Simulation summary

r2SCAN+D3(BJ) run on triclinic C9H5N in P-1, (010) biaxial strain, ε = +1.5% (remark: doubtful: the cell may not be fully relaxed) finished: hole mass (harmonic mean over directions) = 3.367 m_e
r2SCAN0 run on WMoO6 in R3m, -0.5% biaxial strain in the (0001) plane finished: computed smallest direct gap = 4.348 eV
BLYP+D3(BJ) run on monoclinic indium oxide (In2O3) in C2/m, (001)-plane biaxial strain: +3%, cell clamped out of plane finished: computed smallest direct gap = 0.571 eV; vs expt.: unstrained In2O3 (Ia-3): band gap 2.7 eV
PBEsol run on orthorhombic ordered Mg0.25Zn0.75Se0.5Te0.5 in Pmm2 (remark: doubtful) finished: mean electronic relative permittivity = 7.546, long-wavelength refractive index (mean over directions) = 2.747
BEEF-vdW run on tetragonal Nb8Rh in I4/mmm finished: density of states within about 0.2 eV of the Fermi level = 0.902 states/eV per atom
vdW-DF2 run on cubic NbFe2Si in Fm-3m (remark: without LO-TO splitting) finished: top optical phonon = 264 cm-1
r2SCAN+D3(BJ) run on monoclinic CHN5O3 in Cc finished: computed band gap = 3.47 eV
PET-MAD-S 1.6 (machine-learned potential) run on monoclinic RbGaP in C2/m finished: bulk modulus = 32 GPa
r²SCAN run on rhombohedral PbLa2ZrO6 in R32 finished: computed band gap = 2.10 eV
HSE06 run on Cu2CoS3 in Pmmn, +1% uniaxial strain along [001] finished: density of states within about 0.4 eV of the Fermi level = 0.251 states/eV per atom
HSE12s run on LiTaPtZn in F-43m finished: computed band gap = 1.39 eV
PET-OMat-S (machine-learned potential) run on orthorhombic ordered Ti2IrSi1.5Ge0.5 in Imma finished: bulk modulus = 171 GPa
PBEsol run on Mg3CdGeO6 in R3m finished: computed band gap = 0.00 eV
r²SCAN run on triclinic ordered Hg0.2Zn0.4Cd0.4S0.2Te0.8 in P1 finished: volume = 30.2 Å³/atom
SCAN run on orthorhombic dicobalt carbide (Co2C) in Pnnm, uniaxially strained by +1.6% along [001] finished: density of states within about 0.2 eV of the Fermi level = 0.893 states/eV per atom
PBEsol run on 8H-silicon carbide in P63mc finished: volume = 10.4 Å³/atom; vs expt.: volume 10.34 Å³/atom (8-layer polytype, diffraction)
PBEsol run on monoclinic RbUO3Cl in P21/m, uniaxially strained by +1% along [100] finished: static permittivity = 11.0
PBEsol run on hexagonal Ir9Pt in P-6m2 finished: volume = 14.2 Å³/atom
PET-OMat-S (machine-learned potential) run on MgB4 in Pnma, +3.6% biaxial strain in the (001) plane, other dimensions held finished: energy relative to the unstrained cell = 24.73 meV/atom, mean in-plane stress, positive in tension = 11.62 GPa
SCAN run on trigonal Hf2C in P-3m1 finished: density of states within about 0.2 eV of the Fermi level = 0.607 states/eV per atom, mean Fermi velocity = 3.626 10⁵ m/s
PBEsol run on tetragonal Ti3Co2Cu2 in I4/mmm finished: energy of formation = -0.16 eV/atom
LAK run on orthorhombic V2Pt3 in Immm finished: density of states within about 0.2 eV of the Fermi level = 0.771 states/eV per atom
r²SCAN run on Al7PBi2Sb4 in R3m finished: volume = 28.9 Å³/atom
PBEsol run on LaNi7O12 in Im-3 finished: net moment = 0.20 μB/atom